{"compound": "TaNb3P4", "space_group": "Cc, #9", "system": "Cc atomic arrangement with 50% mixed pairs", "method": "WC", "remark": "doubtful: it includes the strain energy of another functional's geometry", "formation energy [eV per atom]": -1.1}
{"compound": "In2GaAlO6", "space_group": "P-6m2, #187", "method": "WC", "remark": "doubtful: it includes the strain energy of another functional's geometry", "formation energy [eV per atom]": -2.0}
{"compound": "LaCuO2", "space_group": "P3m1, #156", "method": "DFT-PBE", "density of states at the Fermi level [states/eV per atom]": 0.163, "mean Fermi velocity [10⁵ m/s]": 1.631}
{"compound": "PbAl2ZrO6", "space_group": "R32", "system": "at 4.5 GPa", "method": "HSE06@PBE", "computed smallest direct gap [eV]": 4.169}
{"compound": "beta′-CdAg", "method": "r²SCAN+rVV10", "remark": "without LO-TO splitting", "highest zone-center phonon frequency [cm⁻¹]": 137}
{"compound": "PZT 50/50 (Pb2ZrTiO6)", "space_group": "P4mm, #99", "method": "DFT (LDA)", "lattice constant a [Å]": 3.967, "lattice constant c [Å]": 8.290, "density [g/cm³]": 8.268, "mean distance to the nearest neighbour [Å]": 2.057}
{"compound": "Al3P2As", "space_group": "P3m1, #156", "method": "DFT-PBEsol", "hole mass (harmonic mean over directions) [m_e]": 0.306, "shear modulus (Hill average) [GPa]": 43.60, "Young's modulus (Hill average) [GPa]": 111.1, "elastic constant C11 [GPa]": 148.5, "elastic constant C12 [GPa]": 52.94}
{"compound": "V2WMoS8", "space_group": "Pmm2, #25", "system": "(010)-plane biaxial strain: +0.75%", "method": "DFT (LDA)", "volume [Å³ per atom]": 17}
{"compound": "chalcopyrite AgAlSe2", "space_group": "I-42d", "method": "MACE-MPA-0 (machine-learned potential)", "remark": "without LO-TO splitting", "highest zone-center phonon frequency [cm⁻¹]": 343}
{"compound": "MgZn3O4", "space_group": "P3m1", "method": "rigid-ion Morse (force field)", "remark": "without LO-TO splitting", "highest zone-center phonon frequency [cm⁻¹]": 678}
{"compound": "rammelsbergite (nickel diarsenide)", "space_group": "Pnnm, #58", "system": "+2.4% (001) biaxial strain, out-of-plane dimension fixed", "method": "SCAN", "density of states within about 0.2 eV of the Fermi level [states/eV per atom]": 0.396}
{"compound": "TlGaSeTe", "space_group": "P-6m2, #187", "method": "PBE+D3(BJ)", "volume [Å³ per atom]": 30}
{"compound": "CdMnC2O6", "space_group": "R-3, #148", "method": "DFT (r2SCAN)", "net magnetic moment [μB per atom]": 0.0}
{"compound": "boron nitride (BN)", "space_group": "P-6m2, #187", "observed": "optical gap 6.04 eV (deep-UV cryogenic micro-photoluminescence of the exciton)", "method": "PBE0@PBE", "computed band gap [eV]": 6.4}
{"compound": "tetrataenite (NiFe)", "system": "(001)-plane biaxial strain: +2.4%", "method": "MACE-MPA-0 (machine-learned potential)", "energy relative to the unstrained cell [meV/atom]": 10.15, "mean in-plane stress, positive in tension [GPa]": 5.424}
{"compound": "ferroelectric orthorhombic zirconium dioxide", "observed": "ZrO2 (monoclinic, P21/c): smallest direct gap 5.3 eV (electron energy loss spectroscopy)", "method": "DFT-PBE", "computed smallest direct gap [eV]": 4.027}
{"compound": "RuWCN", "space_group": "Pmm2, #25", "method": "SevenNet-l3i5 (machine-learned potential)", "lowest optical phonon at the zone centre (negative if imaginary) [cm⁻¹]": -319.5}
{"compound": "MgZnO2", "space_group": "P-3m1, #164", "system": "[11-20] axis strained uniaxially by -1.2%", "method": "rigid-ion Morse (force field)", "remark": "without LO-TO splitting", "highest zone-center phonon frequency [cm⁻¹]": 725}
{"compound": "CdHgBr4", "space_group": "P-4m2, #115", "method": "r²SCAN+D3(BJ)", "mean electron effective mass [electron masses]": 0.32}
{"compound": "indium monosulfide (InS)", "system": "sheet", "method": "DFT-PBE", "mean electron effective mass [electron masses]": 0.25}
{"compound": "YSc2In2N5", "space_group": "R-3m, #166", "method": "DFT-PBEsol", "computed smallest direct gap [eV]": 1.773}
{"compound": "K3GaF6", "space_group": "Fm-3m", "method": "DFT (r2SCAN)", "remark": "doubtful", "hole mass (harmonic mean over directions) [m_e]": 5.459}
{"compound": "ZrGeO4", "space_group": "P21/c", "method": "hybrid DFT (HSE06)", "computed band gap [eV]": 4.3}
{"compound": "tantala (Ta2O5)", "space_group": "Cmmm, #65", "system": "(100)-plane biaxial strain: +2%", "observed": "unstrained Ta2O5 (phase not stated): band gap 4.2 eV (300 K)", "method": "GW (G₀W₀@PBE)", "computed band gap [eV]": 3.3}
{"compound": "rutile-type iridium dioxide", "system": "[001] axis strained uniaxially by -2%", "observed": "unstrained IrO2 (rutile, P42/mnm): highest zone-centre phonon 752 cm⁻¹ (A1g, highest of Raman-active modes only, Raman scattering)", "method": "DFT (r2SCAN)", "remark": "without LO-TO splitting", "highest zone-center phonon frequency [cm⁻¹]": 754}
{"compound": "Ge2Si", "space_group": "P3m1", "system": "+0.75% uniaxial strain along [11-20]", "method": "GFN1-xTB (tight binding)", "volume [Å³ per atom]": 24}
{"compound": "Ga3AlO6", "space_group": "R3", "observed": "Al0.5Ga1.5O3 (alloy, monoclinic beta, C2/m): band gap 5.15 eV (film, XPS energy loss onset)", "method": "HSE06@PBE", "computed band gap [eV]": 5.2}
{"compound": "WMoGe2Si2", "space_group": "Cm, #8", "method": "DFT-PBEsol", "remark": "doubtful: it includes the strain energy of another functional's geometry", "formation energy [eV per atom]": -0.3}
{"compound": "Al2NP", "space_group": "R3m", "system": "+3.38% shear strain between [0001] and [1-100]", "method": "MACE-MPA-0+D3(BJ) (machine-learned potential)", "lowest optical phonon at the zone centre (negative if imaginary) [cm⁻¹]": 149.1}
{"compound": "1T-HfS2", "space_group": "P-3m1", "system": "+2% uniaxial strain along [1-100], other dimensions held", "observed": "unstrained HfS2 (P-3m1): highest zone-centre phonon 336 cm⁻¹ (single crystal, Raman scattering)", "method": "PBE+D3(BJ)", "remark": "without LO-TO splitting", "highest zone-center phonon frequency [cm⁻¹]": 327}
{"compound": "Ge2HfTiO6", "space_group": "Amm2, #38", "method": "MACE-MPA-0 (machine-learned potential)", "formation energy [eV per atom]": -2.4}
{"compound": "CuIn", "space_group": "Pm-3m", "method": "DFT-PBE", "remark": "doubtful", "mean Fermi velocity [10⁵ m/s]": 11.34}